Computed values

Task: estimate the r2SCAN+D4 result for Mg2C (space group Fm-3m) (-1.5% biaxial strain in the (001) plane).
Answer: total (electronic + ionic) dielectric constant 14

Q: What does PET-OMAD-S (machine-learned potential) give for BaAu2Al3 (space group P6/mmm)?
A: The GH is 35.87 GPa, the polycrystalline Young's modulus (Hill) is 92.87 GPa, the C11 is 109.8 GPa, the C12 is 37.28 GPa, the C13 is 64.43 GPa and the C33 is 150.6 GPa.

Task: estimate the HISS result for Ca4GeAs (space group P4/mmm).
Answer: calculated band gap 0.0 eV

Task: estimate the DFT-r2SCAN result for CsBaF3 (space group R3c).
Answer: calculated band gap 6.5 eV

Task: estimate the SevenNet-0 (machine-learned potential) result for RbKAlF5 (space group Pmmm).
Answer: bulk modulus 26 GPa

Q: What does DFT-PBEsol give for CuLaP (space group P63/mmc)?
A: The product of resistivity and electron mean free path along the c direction is 21.24 10⁻¹⁶ Ω m², the Poisson's ratio (Hill) is 0.238, the longitudinal wave velocity of the polycrystalline aggregate is 5.455 km/s, the isotropic aggregate VS is 3.200 km/s and the Debye temperature (elastic) is 393.6 K.

Task: estimate the PET-OMat-S (machine-learned potential) result for Y3AsS2 (space group P-3m1).
Answer: GH 45.55 GPa, polycrystalline Young's modulus (Hill) 116.0 GPa, C11 143.8 GPa, C12 47.20 GPa, C13 65.45 GPa and C33 123.8 GPa

Task: estimate the DFT-r2SCAN result for AsAuSr2 (space group Fm-3m).
Answer: crystal density 6.724 g/cm3, ⟨dNN⟩ 3.298 Å, a-axis lattice constant 7.616 Å and average distance from the Sr site to its 8 nearest neighbors 3.298 Å

Q: What does AK13 give for Ga4In2P5Sb (space group Cm)?
A: The me* is 0.17 m₀.

Task: estimate the DFT-HSE06 result for ordered In0.2Ga0.6Al0.2As0.4Sb0.6 (space group Cm) (under 1.5 GPa pressure).
Answer: calculated band gap 1.0 eV

Task: estimate the DFT-PBEsol result for BaO6SeW (space group P3).
Answer: crystal density 5.854 g/cm3, ⟨dNN⟩ 1.860 Å, a-axis lattice constant 5.435 Å, lattice parameter c 5.501 Å and average distance from the Se site to its 3 nearest neighbors 1.761 Å

Q: What does DFT-PBEsol give for OPYZn (space group R-3m) (+6.75% shear deformation between [1-100] and [11-20])?
A: The calculated smallest direct gap is 1.048 eV.

Q: What does DFT-r2SCAN give for LiNbO3-type zinc tin trioxide (space group R3c) (+3% equibiaxial strain in (11-20)) (remark: without LO-TO splitting)?
A: The highest phonon wavenumber at q = 0 (without LO–TO splitting) is 671 cm^-1.

Task: estimate the DFT-PBEsol result for LiLuTe2 (space group P3m1).
Answer: mean atomic volume 29 A^3/atom

Task: estimate the DFT-PBEsol result for ORb2Se2Zn2 (space group C2/m).
Answer: me* 0.21 m₀

Task: estimate the MS1 result for MoP (space group Fm-3m).
Answer: mean atomic volume 15 A^3/atom
Experimentally, MoP (P-6m2) has a volume of 14.35 Å³/atom (diffraction).